With optB88-vdW+SOC, we obtain for CoNi3S4 (space group P-43m, no. 215) a magnetic moment of 0.17 μB per atom.
With GGA-PBEsol, we obtain for Y2MnRe3Al4C2 (space group Fmmm, no. 69) a magnetic moment of 0.10 μB per atom.
With HSE, we obtain for EuPtSn2Si (space group I4mm, no. 107) a magnetic moment of 1.40 μB per atom.
Calculations on CrNi5 (space group Cmmm, no. 65) with vdW-DF-cx yield a magnetic moment of 0.24 μB per atom.
Calculations on Li3IrO4 (space group Cmmm, no. 65) with AM05+SOC (remark: not the ground state) yield a magnetic moment of 0.01 μB per atom.
Calculations on Nb2RuNi (space group P4/mmm, no. 123) (using the W2RuNi cell parameters) with BEEF-vdW yield a magnetic moment of 0.00 μB per atom.
With GGA-PBEsol, we obtain for Ir2CoNi (space group C2/m) (+1.5% uniaxial strain along [100]) a magnetic moment of 0.59 μB per atom.
With r²SCAN, we obtain for NbWMoFe (space group Imm2, no. 44) a magnetic moment of 0.43 μB per atom.
Calculations on MoAlOCl4 (space group C2/m, no. 12) with rVV10 (remark: doubtful) yield a magnetic moment of 0.01 μB per atom.
Calculations on Mn4Zn3GaSi4 (space group Amm2, no. 38) with HSE yield a magnetic moment of 1.21 μB per atom.
Calculations on CrFeCoSi (space group F-43m) with BEEF-vdW yield a magnetic moment of 0.75 μB per atom. When CrFeCoSi (alloy, Fm-3m) is measured, the saturation moment per atom is 0.705 μB (saturation magnetization).
Calculations on WNi3 (space group R-3m, no. 166) with HSE12s yield a magnetic moment of 1.24 μB per atom.